Simulation summary

PBE run on (010)-oriented orthorhombic palladium phosphide Pd₃P surface (Pnma), 11.1 Å film finished: electron work function = 4.31 eV
PBEsol run on LiFeP (P4/nmm), Cl substituting for P, 1 in 8 finished: density of states within about 0.4 eV of the Fermi energy = 0.419 states/eV per atom
HSE06@PBE run on (010)-oriented monoclinic GeSi₂N₄ surface (P2₁/m), 4.4 Å film finished: VBM depth below vacuum = 6.78 eV
PBE run on LiBGeO4 (I-4), (100) surface, 4.5 Å film finished: electron affinity = 5.09 eV
PBEsol run on trigonal ordered Sr₀.₂₅Ca₀.₇₅Mg₂ (P3m1) finished: mean atomic volume = 28.3 A^3/atom
PET-OMat-S (machine-learned potential) run on (001)-oriented cubic manganese disulfide surface (Pa3̄), 11.0 Å film finished: E_surf = 0.92 J/m2
vdW-DF-C09 run on MgCu2-type YNi₂ finished: theoretical E_gap = 0.00 eV
r2SCAN run on rhombohedral ordered CaInSb₀.₂₅As₀.₇₅ (R3m) finished: theoretical gap between the highest occupied and lowest unoccupied levels = 0.089 eV
r2SCAN run on GaNbO4 (C2/m), (001) surface, 18.9 Å film finished: VBM depth below vacuum = 7.21 eV
PBEsol run on (100)-oriented tetragonal ordered Hf₀.₅Zr₀.₅S₂ surface (I4̄m2), 7.6 Å film finished: VBM depth below vacuum = 5.77 eV
PBEsol run on Ti2OS2 (P-6m2), (11-20) surface, 8.4 Å film finished: theoretical E_gap = 0.00 eV
optB88-vdW run on (0001)-oriented hexagonal niobium telluride Nb₃Te₄ surface (P6₃/m), 7.3 Å film finished: electron work function = 4.65 eV
PBE0@PBE run on (112̄0)-oriented rhombohedral cesium oxide surface (R3̄m), 6.4 Å film finished: VBM depth below vacuum = 3.68 eV
HSE06@PBE run on (101̄0)-oriented wurtzite gallium phosphide surface, 10.1 Å film finished: theoretical E_gap = 2.21 eV [experimental value: GaP (P63mc): band gap = 2.19 eV (nanostructure, film, 10 K, photoluminescence excitation)]
PBE run on hexagonal Au-Ag compound AuAg₃ (P6₃/mmc), Pd replacing Au, 1 in 6 (remark: doubtful) finished: density of states within about 0.4 eV of the Fermi energy = 0.247 states/eV per atom
SevenNet-l3i5+D3(BJ) (machine-learned potential) run on (100)-oriented monoclinic magnesium cadmium zinc oxide MgCdZnO₃ surface (P2₁/m), 16.4 Å film finished: E_surf = 1.95 J/m2
r2SCAN run on monoclinic Si₇Ge₆Sn (Cm), Al replacing Si (site 6 of 7), 1 in 21 finished: theoretical gap between the highest occupied and lowest unoccupied levels = 0.000 eV
PBEsol run on (010)-oriented orthorhombic indium(I) iodide surface (Cmcm), 6.2 Å film finished: electron affinity = 2.76 eV
HSE06 run on cubic barium lithium osmium oxide Ba₂LiOsO₆ (Fm3̄m), Sr replacing Ba, 25% Sr finished: M_tot per cell = 1.998 Bohr magnetons, maximum atom-resolved spin moment = 0.657 Bohr magnetons
MACE-MPA-0 (machine-learned potential) run on (112̄0)-oriented trigonal lanthanum yttrium lutetium oxide La₂YLuO₆ surface (P3m1), 5.7 Å film finished: E_surf = 1.11 J/m2
PBE run on monoclinic indium gallium aluminum phosphide InGaAlP₃ (Cm) finished: K0 = 72 GPa
PBEsol run on monoclinic Pb₂SnSTe₂ (Cm) finished: mean atomic volume = 30.1 A^3/atom
PBE+D3(BJ) run on monoclinic ordered BiSbS₁.₅Te₀.₅Se (Pm) finished: formation enthalpy = -0.30 eV atom⁻¹
PET-OMat-S (machine-learned potential) run on trigonal Al₂NP (P3m1) finished: mean atomic volume = 15.2 A^3/atom
HSE06 run on vanadium pentoxide, (010) film, about 12 Å thick finished: theoretical minimum vertical band gap = 3.069 eV
PBEsol run on indium nitride, (110) film, about 11 Å thick, with Ga for the outermost In finished: mean nearest-neighbour (NN) spacing = 2.035 Å, geometric thickness (center to center of the outermost atoms) = 8.398 Å, substituent–host nearest-neighbor distance in the film = 1.924 Å
PBEsol+D3 run on (100)-oriented tetragonal ordered Ge₀.₅Si₀.₅O₂ surface (P4̄2₁m), 4.3 Å film finished: electron affinity = 5.47 eV
HSE06 run on orthorhombic ordered Si₀.₅Ge₀.₅ (Pmma) finished: theoretical largest gap near EF = 0.914 eV, theoretical gap between the highest occupied and lowest unoccupied levels = 0.914 eV [experimental value: Si0.5Ge0.5 (alloy, amorphous): optical gap = 1.43 eV (film, hydrogenated a-Si,Ge:H, about 50 at.% Ge, magnetron sputtered, Tauc plot)]
MACE-MPA-0 (machine-learned potential) run on ZrPdTe4 (C2/m) finished: formation enthalpy = -0.54 eV atom⁻¹
LDA run on 1T-NiTe2 (P-3m1), (10-10) surface, 10.0 Å film (remark: doubtful) finished: density of states within about 0.2 eV of the Fermi energy = 0.546 states/eV per atom
PBEsol run on monoclinic manganese vanadium silicide MnVSi₂ (P2₁) finished: shortest interatomic contact = 2.253 Å
WC run on Fe2Si (I4/mmm), (001) surface, 13.2 Å film finished: density of states within about 0.2 eV of the Fermi energy = 0.939 states/eV per atom, spin polarization near the Fermi level = -18.11 %, maximum atom-resolved spin moment = 2.121 Bohr magnetons